Simulation summary

Within DFT-LDA, TiMo₃Si₂C₆ in P3m1 (remark: doubtful: it includes the strain energy of another functional's geometry) is found to have a heat of formation of 0.24 eV per atom.
wurtzite gallium phosphide in P6₃mc was studied in OFR2, where its theoretical E_g equals 1.48 eV. Measurements on GaP (P63mc) find a band gap of 2.19 eV (nanostructure, film, 10 K, photoluminescence excitation).
Within DFT (PBEsol), ScGaN₂ in R3̄m is found to have a volume per atom of 10.3 Å³/atom.
Pb₅S₂Se₃ in I4/mmm (+3% biaxial strain in the (001) plane) was studied in r2SCAN meta-GGA, where its ΔE vs. the undeformed cell equals 20.16 meV per atom and its direction-averaged in-plane stress σ_ip (positive for tension) equals 3.492 GPa.
Within r2SCAN meta-GGA, CsScO₂ in R3̄m is found to have an effective mass of electrons of 0.44 m_e.
Si₂CN₄ in Aea2 was studied in r2SCAN meta-GGA, where its distance from Si to its farthest first-shell neighbor equals 1.728 Å.
Within MACE-MPA-0 (machine-learned potential), HfTiSi in P4/nmm (+2.4% uniaxial strain along [110], other dimensions held) (remark: without LO-TO splitting) is found to have a highest optical phonon frequency at Γ of 301 1/cm.
Mg₃PtSi₃Ge₂ in P6̄2m was studied in DFT (PBEsol), where its minimum optical phonon frequency ω_min at the Γ point (imaginary modes negative) equals 48.34 1/cm.
Within HSE06 hybrid DFT, 1T-palladium diselenide (+1% uniaxial strain along [0001]) is found to have an electronic DOS in a window of about ±0.2 eV centered on the Fermi energy of 0.288 states/eV per atom, an average Fermi velocity of 4.995 10⁵ m/s, a ΔE vs. the undeformed cell of -0.015 meV per atom and a uniaxial tensile stress (negative in compression) of 0.065 GPa.
Within DFT-LDA, Ti₂Ru₃In in P4/mmm is found to have an electronic DOS in a window of about ±0.2 eV centered on the Fermi energy of 0.532 states/eV per atom.
Within BEEF-vdW, Cs2CaCd2Se4 in C2/m is found to have a theoretical E_g of 1.50 eV.
IrPdZnGa in F4̄3m was studied in r²SCAN+rVV10, where its theoretical E_g equals 0.00 eV.
Within r2SCAN meta-GGA, ZrInAl2 in I-4m2 is found to have an a of 4.034 Å, a cell length c of 9.332 Å, a volumetric mass density of 5.687 g/cm^3 and a ⟨d_NN⟩ of 2.852 Å.
Ti₂Co₃Al in Cmmm was studied in EAM (force field) (remark: without LO-TO splitting), where its highest optical phonon frequency at Γ equals 308 1/cm.
In₂GaN₃ in P3̄m1 (+0.75% uniaxial strain along [0001]) was studied in DFT (PBEsol) (remark: without LO-TO splitting), where its highest optical phonon frequency at Γ equals 554 1/cm.
Within PET-OMat-S (machine-learned potential), Mo₆PtGa in Pm3̄ (remark: without LO-TO splitting) is found to have a highest optical phonon frequency at Γ of 254 1/cm.